Calculated properties

rubidium graphite (No. 191) by LDA (remark: doubtful) -> cell parameter along the c axis 5.509 Å
CuPtAsI (P3m1) by GGA-PBE (remark: doubtful) -> cell parameter along the c axis 6.743 Å
CdK$_4$P$_2$ (No. 166) by GGA-PBE (remark: doubtful) -> cell parameter along the c axis 27.31 Å [experimental value: c = 26.984 Å (single crystal, single-crystal X-ray diffraction)]
SiCO$_4$ (No. 65), under 15 GPa pressure by LDA (remark: doubtful) -> cell parameter along the c axis 2.460 Å, mean nearest-neighbour distance 1.634 Å, shortest center-to-vertex distance in the O coordination polyhedron 1.601 Å, longest O bond length in the first coordination shell 1.670 Å
rhombohedral rubidium germanium iodide (No. 160), -3% (10$\bar{1}$0) biaxial strain by GGA-PBEsol -> cell parameter along the c axis 9.792 Å, calculated density 4.719 g/cc, strain perpendicular to the (10$\bar{1}$0) plane 2.529 %
LiSbSe$_2$ (No. 141), -0.75% (100) biaxial strain by r²SCAN -> cell parameter along the c axis 11.38 Å, calculated density 5.256 g/cc, mean nearest-neighbour distance 2.807 Å, shortest center-to-vertex distance in the Se coordination polyhedron 2.807 Å, longest Se bond length in the first coordination shell 2.859 Å, strain perpendicular to the (100) plane 0.221 %
ilmenite-type zinc metasilicate, +0.75% [1$\bar{1}$00] uniaxial strain by GGA-PBE -> cell parameter along the c axis 13.98 Å, calculated density 5.023 g/cc, mean nearest-neighbour distance 1.832 Å, shortest center-to-vertex distance in the Zn coordination polyhedron 1.986 Å, longest Zn bond length in the first coordination shell 1.998 Å, mean transverse normal strain -0.208 % [experimental value: unstrained ZnSiO3 (ilmenite, R-3): a = 4.746, c = 13.757 Å, density 5.253 g/cm³ (X-ray density, powder X-ray diffraction)]
CeAlGe (I41md), +3% uniaxial strain along [100] by GGA-PBEsol -> cell parameter along the c axis 14.63 Å, calculated density 6.077 g/cc, mean nearest-neighbour distance 2.689 Å, shortest center-to-vertex distance in the Al coordination polyhedron 2.432 Å, longest Al bond length in the first coordination shell 2.457 Å, mean transverse normal strain -0.894 % [experimental value: unstrained CeAlGe (I41md): a = 4.285, c = 14.702 Å (powder X-ray diffraction)]
Ag$_6$SiMoO$_8$ (No. 146), +1.5% (10$\bar{1}$0) biaxial strain by GGA-PBE -> cell parameter along the c axis 10.25 Å, calculated density 5.859 g/cc, mean nearest-neighbour distance 1.900 Å, shortest center-to-vertex distance in the O coordination polyhedron 1.663 Å, longest O bond length in the first coordination shell 1.808 Å, strain perpendicular to the (10$\bar{1}$0) plane -2.222 %
Ti$_2$CdMgO$_6$ (No. 146), +2.4% [1$\bar{1}$00] uniaxial strain by GGA-PBE -> cell parameter along the c axis 14.38 Å, calculated density 4.776 g/cc, mean nearest-neighbour distance 1.941 Å, shortest center-to-vertex distance in the Cd coordination polyhedron 2.221 Å, longest Cd bond length in the first coordination shell 2.493 Å, mean transverse normal strain -0.750 %
NiCoSi$_4$ (No. 166), -0.5% [1$\bar{1}$00] uniaxial strain by GGA-PBEsol -> cell parameter along the c axis 37.08 Å, calculated density 5.036 g/cc, mean nearest-neighbour distance 2.278 Å, shortest center-to-vertex distance in the Ni coordination polyhedron 2.295 Å, longest Ni bond length in the first coordination shell 2.391 Å, mean transverse normal strain 0.152 %
NbTaLiNaO$_6$ (No. 146), -1% (10$\bar{1}$0) biaxial strain by GGA-PBE -> cell parameter along the c axis 13.79 Å, calculated density 5.760 g/cc, mean nearest-neighbour distance 1.974 Å, shortest center-to-vertex distance in the Ta coordination polyhedron 1.909 Å, longest Ta bond length in the first coordination shell 2.123 Å, strain perpendicular to the (10$\bar{1}$0) plane 0.635 %
Al$_2$LuLaO$_6$ (No. 121), +1.2% (100) biaxial strain by GGA-PBEsol -> cell parameter along the c axis 7.607 Å, calculated density 7.342 g/cc, mean nearest-neighbour distance 1.998 Å, shortest center-to-vertex distance in the O coordination polyhedron 1.900 Å, longest O bond length in the first coordination shell 1.913 Å, strain perpendicular to the (100) plane -0.802 %
ordered GaAs$_{0.8}$Sb$_{0.2}$ (No. 160), +2.4% [0001] uniaxial strain by GGA-PBEsol -> cell parameter along the c axis 51.07 Å, calculated density 5.282 g/cc, mean nearest-neighbour distance 2.490 Å, shortest center-to-vertex distance in the Sb coordination polyhedron 2.570 Å, longest Sb bond length in the first coordination shell 2.683 Å, mean transverse normal strain -0.433 %
lead titanate (No. 99), +1.2% (100) biaxial strain by LDA -> cell parameter along the c axis 4.077 Å, calculated density 8.232 g/cc, mean nearest-neighbour distance 1.997 Å, shortest center-to-vertex distance in the Pb coordination polyhedron 2.499 Å, longest Pb bond length in the first coordination shell 2.768 Å, strain perpendicular to the (100) plane -0.827 % [experimental value: unstrained PbTiO3 (macedonite, tetragonal, P4mm): density 7.82 g/cm³ (natural mineral); unstrained PbTiO3 (P4mm): a = 3.905, c = 4.156 Å (298 K, diffraction)]
ordered Ga$_{0.5}$Al$_{0.5}$N (No. 156), +1% (10$\bar{1}$0) biaxial strain by GGA-PBEsol -> cell parameter along the c axis 15.43 Å, calculated density 4.678 g/cc, mean nearest-neighbour distance 1.920 Å, shortest center-to-vertex distance in the N coordination polyhedron 1.910 Å, longest N bond length in the first coordination shell 1.977 Å, strain perpendicular to the (10$\bar{1}$0) plane -0.626 %
Mn$_4$Na$_4$PAs$_3$ (No. 99), +1.6% (100) biaxial strain by GGA-PBEsol -> cell parameter along the c axis 14.17 Å, calculated density 4.129 g/cc, mean nearest-neighbour distance 2.638 Å, shortest center-to-vertex distance in the Na coordination polyhedron 3.033 Å, longest Na bond length in the first coordination shell 3.545 Å, strain perpendicular to the (100) plane -0.608 %
AuCuSn2 (P-3m1), +1.5% biaxial strain in the (10-10) plane by GGA-PBEsol -> cell parameter along the c axis 5.312 Å, calculated density 10.07 g/cc, mean nearest-neighbour distance 2.685 Å, shortest center-to-vertex distance in the Sn coordination polyhedron 2.714 Å, longest Sn bond length in the first coordination shell 2.836 Å, strain perpendicular to the (10$\bar{1}$0) plane -1.778 % [experimental value: unstrained AuCuSn2 (P-3m1): a = 4.26, c = 5.269 Å (single crystal, X-ray diffraction)]
infinite-layer CoCaO$_2$ (No. 123), -1.6% [100] uniaxial strain by GGA-PBE -> cell parameter along the c axis 3.245 Å, calculated density 4.635 g/cc, mean nearest-neighbour distance 2.041 Å, shortest center-to-vertex distance in the Ca coordination polyhedron 2.482 Å, longest Ca bond length in the first coordination shell 2.518 Å, mean transverse normal strain 0.561 %
IrHfCaSrO$_6$ (No. 82), +0.75% [100] uniaxial strain by GGA-PBEsol -> cell parameter along the c axis 8.034 Å, calculated density 7.912 g/cc, mean nearest-neighbour distance 2.101 Å, shortest center-to-vertex distance in the O coordination polyhedron 1.988 Å, longest O bond length in the first coordination shell 2.047 Å, mean transverse normal strain -0.241 %
Cr$_3$Li$_2$TeO$_8$ (No. 166), +1.5% (10$\bar{1}$0) biaxial strain by GGA-PBEsol -> cell parameter along the c axis 15.39 Å, calculated density 4.593 g/cc, mean nearest-neighbour distance 1.994 Å, shortest center-to-vertex distance in the O coordination polyhedron 1.975 Å, longest O bond length in the first coordination shell 2.176 Å, strain perpendicular to the (10$\bar{1}$0) plane -1.041 %
ordered Cd$_{0.6}$Zn$_{0.4}$S (No. 160), +2% [11$\bar{2}$0] uniaxial strain by GGA-PBE -> cell parameter along the c axis 49.88 Å, calculated density 4.380 g/cc, mean nearest-neighbour distance 2.453 Å, shortest center-to-vertex distance in the Zn coordination polyhedron 2.348 Å, longest Zn bond length in the first coordination shell 2.458 Å, mean transverse normal strain -0.644 %
2H-zinc sulfide, +1.5% (10$\bar{1}$0) biaxial strain by GGA-PBEsol -> cell parameter along the c axis 6.304 Å, calculated density 4.130 g/cc, mean nearest-neighbour distance 2.326 Å, shortest center-to-vertex distance in the S coordination polyhedron 2.326 Å, longest S bond length in the first coordination shell 2.344 Å, strain perpendicular to the (10$\bar{1}$0) plane -1.220 % [experimental value: unstrained ZnS (2H wurtzite, P63mc): a = 3.823, c = 6.256 Å (pure end member of linear composition fit); unstrained ZnS (wurtzite 2H, P63mc): density 4.089 g/cm³ (X-ray density)]
Zn2SnSiO6 (R3), +2% biaxial strain in the (11-20) plane by r²SCAN -> cell parameter along the c axis 13.52 Å, calculated density 6.155 g/cc, mean nearest-neighbour distance 1.871 Å, shortest center-to-vertex distance in the Sn coordination polyhedron 2.035 Å, longest Sn bond length in the first coordination shell 2.152 Å, strain perpendicular to the (11$\bar{2}$0) plane -1.530 %
ThCr2Si2-type Rh$_2$BaAs$_2$, +2% [100] uniaxial strain by r²SCAN -> cell parameter along the c axis 12.92 Å, calculated density 7.593 g/cc, mean nearest-neighbour distance 2.640 Å, shortest center-to-vertex distance in the As coordination polyhedron 2.440 Å, longest As bond length in the first coordination shell 2.464 Å, mean transverse normal strain -0.628 % [experimental value: unstrained Rh2BaAs2 (tetragonal ThCr2Si2 type, I4/mmm): a = 4.056, c = 12.797 Å (293 K, single crystal X-ray diffraction)]
Al$_4$CuRh (No. 97), -1% [001] uniaxial strain by GGA-PBEsol -> cell parameter along the c axis 4.941 Å
ordered Ge$_{0.5}$Si$_{2.5}$N$_4$ (No. 82), -1% [110] uniaxial strain by GGA-PBEsol -> cell parameter along the c axis 6.589 Å, calculated density 3.919 g/cc, mean nearest-neighbour distance 1.747 Å, shortest center-to-vertex distance in the Ge coordination polyhedron 1.831 Å, longest Ge bond length in the first coordination shell 1.834 Å, mean transverse normal strain 0.266 %
hafnium nitride (No. 194) by GGA-PBEsol (remark: doubtful) -> cell parameter along the c axis 5.642 Å
Ga$_2$CS (No. 156) by GGA-PBEsol -> cell parameter along the c axis 6.105 Å, calculated density 4.807 g/cc
wurtzite magnesium telluride, +4.5% (10$\bar{1}$0) biaxial strain by GGA-PBEsol -> cell parameter along the c axis 7.747 Å, calculated density 3.625 g/cc, mean nearest-neighbour distance 2.802 Å, shortest center-to-vertex distance in the Te coordination polyhedron 2.802 Å, longest Te bond length in the first coordination shell 2.860 Å, strain perpendicular to the (10$\bar{1}$0) plane -4.626 % [experimental value: unstrained MgTe (wurtzite, P63mc): a = 4.54, c = 7.39 Å (298 K), density 3.85 g/cm³]
K$_5$TeCl$_3$ (No. 189) by LDA (remark: doubtful) -> cell parameter along the c axis 4.558 Å
Al$_2$GaIn$_4$P$_7$ (No. 160), +3% [11$\bar{2}$0] uniaxial strain by GGA-PBE -> cell parameter along the c axis 69.68 Å, calculated density 3.902 g/cc, mean nearest-neighbour distance 2.458 Å, shortest center-to-vertex distance in the P coordination polyhedron 2.370 Å, longest P bond length in the first coordination shell 2.586 Å, mean transverse normal strain -0.765 %